DFT results

| formula | symmetry | system | functional | calculated bandgap [eV] | expt. |
|---|---|---|---|---|---|
| Ga$_2$AlB$_3$N$_2$P$_4$ | Cm | ε$_{biax}$ = +1.5% in the (001) plane | HSE06 | 1.08 | - |
| In$_2$AlGaS$_6$ | P1 | using the In$_2$AlGaSe$_6$ cell parameters | PBEsol+D3(BJ) | 1.59 | - |
| TiTa$_2$CN$_2$ | P3m1 | using the TiW$_2$CN$_2$ cell parameters | HSE06 | 0.00 | - |
| ZrCu$_2$Sn | P6$_3$/mmc | - | r²SCAN+SOC | 0.00 | - |
| Ca$_2$Ge$_3$O$_8$ | C2/m | - | HISS+SOC | 6.09 | - |
| B$_4$N$_2$PAs | P3m1 | +1.5% shear, axes [11$\bar{2}$0] and [0001] | GFN1-xTB (tight binding) | 0.31 | - |
| ScAlO3 | Pmn21 | - | r²SCAN | 4.02 | - |
| GeCu$_2$O$_4$ | C2/c | uniaxially strained by -1.2% along [100] | HSE06 | 3.17 | - |
| Al$_3$PAs$_2$ | I$\bar{4}$m2 | ε$_{biax}$ = +0.8% in the (110) plane | HSE06 | 2.04 | - |
| CuAu-ordered Ga$_{0.5}$Al$_{0.5}$N | P$\bar{4}$m2 | pressurized to 8 GPa | r²SCAN | 3.64 | - |
| Cd2AgZn | P4mm | on the lattice of Au2AgZn | HISS | 0.00 | - |
| KNaAg$_2$C$_4$N$_4$ | P2/m | pressurized to 2 GPa | AM05 | 2.72 | - |
| MgAgI$_3$ | R$\bar{3}$ | - | PBEsol | 2.63 | - |
| CaAuMnSi2 | I-4m2 | - | r²SCAN | 0.00 | - |
| CuBS$_2$ | I$\bar{4}$2d | +4.5% [001] uniaxial strain, lateral dimensions fixed | DD-RSH-CAM | 3.42 | unstrained CuBS2 (I-42d): band gap 3.61 eV (powder, UV-Vis diffuse reflectance) |
| ZrSn$_3$S$_4$Se$_4$ | P3m1 | - | r²SCAN | 0.67 | - |